{"formula": "RuTa4", "sg": "I4/m", "xc": "r²SCAN+rVV10", "computed band gap [eV]": 0.00}
{"formula": "C18H16Se2", "sg": "P21/c", "xc": "LDA", "computed band gap [eV]": 2.47}
{"formula": "Al6Ni4CoIr", "sg": "I4mm", "xc": "HSEsol", "computed band gap [eV]": 0.00}
{"formula": "LiS", "sg": "P63/mmc", "case": "+4.5% biaxial strain in the (0001) plane, other dimensions held", "xc": "MN15", "computed band gap [eV]": 4.59}
{"formula": "GaAlAu2SSe3", "sg": "P1", "xc": "evGW0@r²SCAN", "computed band gap [eV]": 2.37}
{"formula": "Sn2Te3", "sg": "P1", "case": "-0.5% biaxial strain in the (001) plane", "xc": "HSE06", "computed band gap [eV]": 0.60}
{"formula": "Bi2SrO6", "sg": "P-31m", "case": "[11-20] axis strained uniaxially by +3%", "xc": "PBEsol+D3(BJ)", "computed band gap [eV]": 1.11, "experiment": "unstrained Bi2SrO6 (P-31m): optical gap 2.0 eV (diffuse reflectance)"}
{"formula": "MoTi4GeSi2", "sg": "Imm2", "case": "+2.4% (001) biaxial strain", "xc": "HISS", "computed band gap [eV]": 0.00}
{"formula": "In2B2As3Sb", "sg": "Fmm2", "case": "at 0.5 gigapascals", "xc": "HSE06", "computed band gap [eV]": 0.00}
{"formula": "TlSr3", "sg": "P4/mmm", "case": "cell parameters taken from Sr3Al", "xc": "LDA", "computed band gap [eV]": 0.00}
{"formula": "BiH3", "sg": "Ama2", "xc": "HSE06+D3(BJ)", "computed band gap [eV]": 3.03}
{"formula": "Sc2Se3", "sg": "Fddd", "case": "ε_biax = +2% in the (001) plane, all other strains zero", "xc": "HSE06", "computed band gap [eV]": 1.56, "experiment": "unstrained Sc2Se3 (Fddd): band gap 2.13 eV"}
{"formula": "SnSr2O4", "sg": "P42/ncm", "case": "[001] axis strained uniaxially by -1%", "xc": "HSE06", "computed band gap [eV]": 4.64, "experiment": "unstrained SnSr2O4 (Cmce): optical gap 4.6 eV (roughly, at an unstated temperature, by optical absorption)"}
{"formula": "CaGe2O5", "sg": "P-1", "case": "+3% (010) biaxial strain", "xc": "LC-ωPBE", "computed band gap [eV]": 9.76}
{"formula": "PtCu5Al4", "sg": "P3m1", "case": "-2.4% biaxial strain in the (0001) plane", "xc": "PBEsol", "computed band gap [eV]": 0.00}
{"formula": "RhNiAgIn3", "sg": "Amm2", "case": "-2% biaxial strain in the (001) plane", "xc": "BEEF-vdW", "computed band gap [eV]": 0.00}